PBEsol gives orthorhombic RuNb7Ta [Imm2] a formation enthalpy of -0.1 eV atom⁻¹. r²SCAN predicts that the tetragonal Zn3TiZr2(101) surface [P4/mmm] (slab thickness = 9.2 Å) has a mean distance to the closest neighbouring atom of 2.761 Å, a slab thickness between the outermost nuclei of 8.272 Å and a shortest nearest-neighbor distance of 2.674 Å. SevenNet-l3i5+D3(BJ) (machine-learned potential) gives monoclinic Al6NAsSb4 [C2] an arithmetic mean of the Voigt and Reuss shear moduli of 21.87 GPa, a VRH Young's modulus of 58.93 GPa and a ν_VRH of 0.347. r2SCAN+rVV10 gives Al(Zn) in rhombohedral MnBi2ZnO6 [R3] (substitution level 1/4) a total spin moment ms of the cell of 13 Bohr magnetons and a highest spin magnetic moment among all atomic sites of 3.386 Bohr magnetons. In experiments on undoped SnSr2O4 (Cmce), the optical gap is 4.6 eV (roughly, at an unstated temperature, by optical absorption). r2SCAN+rVV10 gives Zn(Sn) in tetragonal SnSr2O4 [P42/ncm] (substitution level 1/4) (remark: doubtful: the moment doesn't fit the electron count, so bands are partly filled on this k-mesh) a theoretical widest band gap in the vicinity of the Fermi level of 3.068 eV and a theoretical E_gap (HOMO-LUMO) of 0.000 eV. BEEF-vdW predicts that neutral V(Ge) (site 1 of 11) in trigonal ordered Sn0.25Ge0.6875Si0.0625 [P3m1] (periodic cell with 48 atoms) has a DOS within ~0.4 eV of EF of 0.177 states/eV per atom. r2SCAN+D3(BJ) predicts that neutral V(F) in rhombohedral BiRbF6 [R-3] (24-atom cell, chemical potentials of the pure elements) has an E_form of 2.7 eV. PBEsol predicts that neutral Te(i) in triclinic ordered GeS0.125Se0.75Te0.125 [P1] (32-atom cell, chemical potentials of the pure elements) (remark: doubtful) has an E_form of 2.5 eV. PBEsol gives the tetragonal SrLi2GeS4(100) surface [I-42m] (slab thickness = 16.3 Å) a specific surface energy of 0.5 J/m². r2SCAN+D3(BJ)-ATM predicts that neutral V(Y) (next to 3 Ge, 2 Se and 1 Te) in monoclinic Y6Ge3Se2Te [C2/m] (36-atom cell, chemical potentials of the pure elements) (remark: doubtful: it includes the strain energy of another functional's geometry) has an E_form of 5.2 eV. PBEsol gives Sb(Si) in monoclinic MgNa4Si2Se6 [C2] (substitution level 1/4) (remark: doubtful) a substitutional energy of 2.0 eV. PET-OMAD-S (machine-learned potential) gives tetragonal Sn4CdTe5 [I4] a lowest optical phonon frequency at Γ (imaginary shown as negative) of 20.72 cm⁻¹. vdW-DF2 predicts that Ti substituting for V in V2Ir9Zn [P4/mmm] (1 in 8) has a DOS within ~0.4 eV of EF of 0.800 states/eV per atom. HSE06 predicts that Hf substituting for Ta in Ta2Mn3Ge [R-3m] (1 in 8) has a DOS within ~0.4 eV of EF of 0.623 states/eV per atom, a near-EF spin polarization of 14.98 %, a total spin moment ms of the cell of 42.34 Bohr magnetons and a highest spin magnetic moment among all atomic sites of 3.976 Bohr magnetons. HSE06 gives Ga(Mo) (site 1 of 2) in hexagonal MoN [P63/mmc] (substitution level 1/16) a DOS within ~0.4 eV of EF of 0.293 states/eV per atom. LDA predicts that the tetragonal TlHF2(100) surface [I4/mcm] (slab thickness = 14.6 Å) has an electron affinity χ of 3.8 eV. WC predicts that neutral V(Si) (site 5 of 5) in hexagonal GeSi5 [P-6m2] (supercell size: 48 atoms, chemical potential limit: Si-rich) (remark: doubtful: it includes the strain energy of another functional's geometry) has an E_form of 2.6 eV. r²SCAN gives the tetragonal ZnIr2Cr(110) surface [P4/mmm] (slab thickness = 5.8 Å) (remark: doubtful: it includes the strain energy of another functional's geometry) a specific surface energy of 2.6 J/m². PBEsol gives Au(Pt) in tetragonal PtTiBa [P4/nmm] (substitution level 1/8) a DOS within ~0.4 eV of EF of 1.085 states/eV per atom. r²SCAN predicts that a (110) film of AuCu2Zn (about 9 Å thick ({101} on the underlying tetragonal axes), with Hg for the outermost Au) has a theoretical bandgap energy of 0.0 eV. r²SCAN predicts that In4Al5GaAs8Bi2 [C2] has an electron band mass of 0.05 m0. SG4 predicts that Cu(Pd) (next to 8 Ag and 4 Pd) in monoclinic Ag5Pd4 [C2/m] (substitution level 1/16) has a DOS within ~0.4 eV of EF of 0.470 states/eV per atom. MACE-MPA-0 (machine-learned potential) gives neutral V(Te) in trigonal Mn3Si2Te6 [P-31c] (44-atom cell, chemical potentials of the pure elements) (remark: not the ground state) an E_form of 1.6 eV. rMS-RPBEl predicts that neutral V(N) (next to 2 Hf and 4 Sc) in monoclinic HfSc6MgN8 [C2/m] (48-atom cell, chemical potentials of the pure elements) (remark: doubtful: it includes the strain energy of another functional's geometry) has an E_form of 3.4 eV.